compound; space group; system; lab value; theory; remark; result
HfSn4S8Se2; C2/m; -; -; BEEF-vdW; -; calculated smallest direct gap 1.123 eV
TeO3; Ama2; -; TeO3 (R-3c): volume = 11.27 Å³/atom (diffraction); MACE-MPA-0+D3(BJ) (machine-learned potential); -; volume 16.7 Å^3/atom
L12 MnPt3; -; up-up-down-down spin configuration; -; DFT (r2SCAN); -; calculated band-gap energy 0.00 eV
plattnerite (PbO2); -; (001) plane strained biaxially by +1%; unstrained PbO2 (β, P42/mnm): optical gap = 1.7 eV; DFT-PBEsol; -; calculated band-gap energy 0.00 eV
RhCu3Ag2; Amm2; -; -; PET-OMat-S (machine-learned potential); -; frequency of the lowest Γ-point optical mode (negative values denote imaginary frequencies) 75.40 cm^-1
Si2C3; Imma; (010) plane strained biaxially by +1.6%; -; r²SCAN+D3(BJ); -; "E_strain 10.75 meV per atom; average in-plane stress (tensile positive) 9.634 GPa"
Ti3Ni2Si3Ge; Cm; lattice fixed to that of Hf3Ni2Si3Ge; -; hybrid DFT (HSE06); -; calculated band-gap energy 0.00 eV
RuAl3; P63/mmc; -; -; HSE03; -; DOS near EF (about ±0.2 eV) 0.221 states/eV per atom
orthorhombic CaZrO3; Pnma; +0.8% uniaxial strain parallel to [010]; unstrained CaZrO3 (orthorhombic perovskite, Pnma): refractive index = 2.06 (at 589 nm, greatest principal value); DFT-PBEsol; -; "absorption edge at α = 10 μm⁻¹ 4.382 eV; R at 589 nm 15.04 %; refractive index n (λ = 589 nm) 2.267; optical constant k at λ = 589 nm 0.000; refractive index n (λ = 193 nm) 2.071; optical constant k at λ = 193 nm 1.529"
Re5Ag3; Cmm2; -; -; PET-MAD-S 1.6 (machine-learned potential); without LO-TO splitting; ω_max(Γ) 190 cm^-1
NbW; P4/nmm; -; -; vdW-DF3-opt2; -; volume 16.7 Å^3/atom
Ag4Ni4Bi; I4/mmm; lattice fixed to that of Ag4Cd4Bi; -; PBEsol+DMFT; -; "maximum dynamically screened moment of a d shell in the paramagnetic state 0.749 μB; largest instantaneous d-electron local moment 1.041 μB; quasiparticle mass enhancement 1/Z 7.268"
Rb3TaTe4; I-43m; -; -; HSE03; -; calculated band-gap energy 1.89 eV
ZnCuAg3; Cm; -; -; PET-MAD-S 1.6 (machine-learned potential); -; heat of formation 0.03 eV per atom
YGaO3; P4mm; lattice fixed to that of BiGaO3; -; rev-vdW-DF2; -; electron effective mass m* 0.30 m0
BiNiO3; R-3c; -; -; TPSS; -; DOS near EF (about ±0.2 eV) 0.405 states/eV per atom
YC; F-43m; -; -; r²SCAN+SOC; -; heat of formation 0.33 eV per atom
Pb2Hg2ZnTe5; I-4m2; -; -; DFT-PBEsol; -; volume 37.5 Å^3/atom
SmIr3B; Pm-3m; -; -; DFT (r2SCAN); -; magnetization M 0.99 μB/atom
Sr2CrNbO6; C2/m; spins alternating (001) planes; -; DFT-PBEsol; -; "density ρ 5.760 g cm⁻³; avg. NN distance rNN 2.083 Å"
Fe3ZnCd2; P4/mmm; -; -; TASK; -; magnetization M 1.40 μB/atom
Y2Al3; Cmcm; -; -; DFT (r2SCAN); -; heat of formation -0.52 eV per atom
V6FeNi6; R-3m; -; -; DFT-PBE; -; "lattice parameter along the a axis 4.639 Å; cell length c 24.98 Å"
C20H28Cl2O4; P21/c; -; -; r²SCAN+D3(BJ); doubtful; harmonic average of the effective mass of holes over crystal directions 5.489 m0
ordered In0.6Al0.4P0.8As0.2; R3m; -; -; DFT-PBEsol; -; volume 23.8 Å^3/atom
Al3B3N3SbP2; P31m; (0001) plane strained biaxially by +1.5%; -; PBEsol+D3(BJ); -; "median of the optical transition energies 5.174 eV; E_strain 6.504 meV per atom; average in-plane stress (tensile positive) 5.729 GPa"
TiCu4Cd; F-43m; -; -; DFT (r2SCAN); -; "density ρ 8.475 g cm⁻³; avg. NN distance rNN 2.567 Å; lattice parameter along the a axis 6.874 Å; ⟨dNN⟩ (Ti site, 16-fold coordination) 2.881 Å"
ordered Hf0.25Zr0.75O2; P1; -; -; DFT-PBEsol; -; calculated smallest direct gap 4.048 eV
Ba2CuFeO3S; P4/nmm; -3.6% biaxial strain in (100), no Poisson relaxation; -; LAK; -; magnetization M 0.62 μB/atom
Sr2CdGeN; P21/m; -2% biaxial strain in the (001) plane; -; DFT-PBEsol; -; "DOS near EF (about ±0.2 eV) 0.417 states/eV per atom; average in-plane stress (tensile positive) -2.100 GPa"
VZnCd2Al3; C2/m; -; -; DFT-PBEsol; -; DOS near EF (about ±0.2 eV) 0.320 states/eV per atom
TaAs; Fm-3m; -; -; DFT (r2SCAN); -; "density ρ 11.82 g cm⁻³; avg. NN distance rNN 2.619 Å; lattice parameter along the a axis 5.239 Å; ⟨dNN⟩ (As site, 6-fold coordination) 2.619 Å"